When AlGaIn₅N₇ [R3m, rhombohedral] ((0001) in-plane biaxial strain of +1.2%) is calculated with DFT (PBE), the V/N is 14.9 Å³ per atom. When Si₃Ge₅ [Pmm2, orthorhombic] ((100) in-plane biaxial strain of -1.5%) is calculated with GFN1-xTB (tight binding), the V/N is 23.0 Å³ per atom. When SnHf₂Sr₃O₉ [P4/mmm, tetragonal] (at a pressure of 7.5 GPa) is calculated with PET-OMat-S+D3(BJ) (machine-learned potential), the V/N is 13.3 Å³ per atom. Experimentally, Pt (Fm-3m) has a volume of 15.09 Å³/atom (diffraction). When platinum is calculated with GFN1-xTB (tight binding), the V/N is 17.3 Å³ per atom. We ran DFT (PBE) on ZrHfSr₂O₆ [Fm3̄m, cubic] and found that its V/N is 14.4 Å³ per atom. Measurements on WO2 (P21/c) find a volume of 11.09 Å³/atom (diffraction). When rutile tungsten dioxide is calculated with DFT (PBE), the V/N is 11.1 Å³ per atom. When BiLi₂AsF₁₂ [P1̄, triclinic] (-0.5% axial strain in the [001] direction) is calculated with SevenNet-l3i5 (machine-learned potential), the V/N is 13.8 Å³ per atom. We ran GFN1-xTB (tight binding) on GeSi₅N₈ [Pm, monoclinic] ((001) in-plane biaxial strain of +1.6%) and found that its V/N is 11.8 Å³ per atom. When SnC [P63mc] is calculated with DFT-LDA, the V/N is 15.2 Å³ per atom. When Fe₄GdC₄ [P4₂/n, tetragonal] is calculated with PBE+U, the V/N is 9.8 Å³ per atom. In experiments on Sn (Fd-3m), the volume is 34.19 Å³/atom (diffraction). When α-tin [Fd3̄m, cubic] is calculated with GFN1-xTB (tight binding), the V/N is 34.4 Å³ per atom. When Nb₂TaZrN₄ [P3m1, trigonal] is calculated with r2SCAN meta-GGA, the V/N is 11.2 Å³ per atom. We ran PET-OMat-S (machine-learned potential) on Sn₃Ge₅ [P4̄3m, cubic] and found that its V/N is 28.5 Å³ per atom. When GeSi₃O₈ [C2, monoclinic] ((001) in-plane biaxial strain of +0.8%) is calculated with rigid-ion Morse (force field), the V/N is 14.8 Å³ per atom. In experiments on unstrained BN (P63/mmc), the volume is 9.04 Å³/atom (diffraction). We ran optB88-vdW on hexagonal boron nitride ((0001) in-plane biaxial strain of -2%) and found that its V/N is 8.6 Å³ per atom. When Ba2Ag2CS [P-6m2] is calculated with r2SCAN meta-GGA, the V/N is 23.9 Å³ per atom.